First-principles data

* Ba2Rh2Pb (C2/c): DFT-r2SCAN average volume per atom 27.5 Å³ per atom
* chalcopyrite zinc tin antimonide, (001) facet: DFT-r2SCAN surface energy 0.61 J/m^2
* Cd6SiTe8 (F-43m): r2SCAN+rVV10 volumetric mass density 5.69 g/cm^3, E_compound − E_competing phases 66 meV atom⁻¹, E_coh 2.55 eV atom⁻¹
* Mn5Os3 (Cmmm): DFT-r2SCAN heat of formation -0.08 eV atom⁻¹
* CoAl2 (Fd-3m), (111) facet, nonmagnetic calculation: DFT-r2SCAN WF 3.73 eV
* SrHf(BO3)2 (R-3): DFT-r2SCAN volumetric mass density 5.25 g/cm^3, E_compound − E_competing phases -14 meV atom⁻¹, E_coh 6.96 eV atom⁻¹
* Sc5SnTe5 (C2/m): DFT-r2SCAN heat of formation -1.29 eV atom⁻¹
* Pb5ZrTi4O15 (PZT 20/80) (Cmm2): DFT-HSE06 heat of formation -2.40 eV atom⁻¹
* TaMnPt6 (P4/mmm), (113) surface: DFT-r2SCAN surface energy 2.13 J/m^2
* khibinskite (K2ZrSi2O7): DFT-r2SCAN net magnetization 0.00 Bohr magnetons per atom
* NaLuGeO4 (sodium lutetium germanate) (Pnma): DFT-HSE06 theoretical Eg (direct) 5.53 eV, theoretical energy gap including spin-orbit interaction 5.49 eV, volumetric mass density 5.90 g/cm^3, E_compound − E_competing phases -38 meV atom⁻¹
* YGaN2 (Pna2_1), (100) facet: DFT-r2SCAN surface energy 1.30 J/m^2
* Zr2Te (P63/mmc): DFT-r2SCAN volumetric mass density 6.99 g/cm^3, E_compound − E_competing phases 122 meV atom⁻¹, E_coh 5.17 eV atom⁻¹, DOS at the Fermi level 0.43 per eV per atom
* CaCd2ZnTe4 (I-4): r2SCAN+rVV10 heat of formation -0.75 eV atom⁻¹
* BaZrO3 (BZO) (I4/mcm): DFT-HSE06 theoretical E_gap 4.74 eV; vs measured: BaZrO3 (cubic perovskite, Pm-3m): band gap 4.76 eV (UV-visible transmittance)
* GaMo4Se4S4 (F-43m): DFT-r2SCAN volumetric mass density 5.76 g/cm^3, E_compound − E_competing phases -23 meV atom⁻¹, E_coh 4.47 eV atom⁻¹
* Ga2SiS (I-42d), Mg_Ga: r2SCAN, against HSE06's band edges acceptor ionization energy 0.76 eV, deepest defect energy level (above the VBM or below the CBM, whichever is closer) 0.76 eV
* Ta4GaSi (P4/mcc): DFT-r2SCAN elongation of the Wulff shape 1, flatness of the Wulff construction 1.1, fraction of the Wulff shape covered by the predominant {hkl} family 41 %, weighted surface energy γ̄ (Wulff shape) 2.66 J/m^2, E_f of a 5 nm nanoparticle -0.131 eV atom⁻¹, sphericity of the Wulff shape 0.97
* Sc2Ni3Ge4 (Cmce): DFT-r2SCAN volumetric mass density 7.00 g/cm^3, E_compound − E_competing phases 40 meV atom⁻¹, E_coh 4.76 eV atom⁻¹, DOS at the Fermi level 0.52 per eV per atom
* Ca3Al2As4 (C2/c): DFT-HSE06 theoretical E_gap 1.69 eV
* SmBi2O4Br (P4/mmm), Ca_Sm: r2SCAN, against HSE06's band edges (remark: 4f levels left out) acceptor ionization energy 0.31 eV, deepest defect energy level (above the VBM or below the CBM, whichever is closer) 0.31 eV
* rhombohedral BFO: r2SCANh average volume per atom 12.4 Å³ per atom; vs measured: volume 12.40 Å³/atom (10 K, diffraction)
* Zr7GeMo16O64 (C2/m): DFT-HSE06 theoretical energy gap including spin-orbit interaction 4.49 eV
* CsK2BS3 (Pmmn): r2SCAN+rVV10 average volume per atom 30.5 Å³ per atom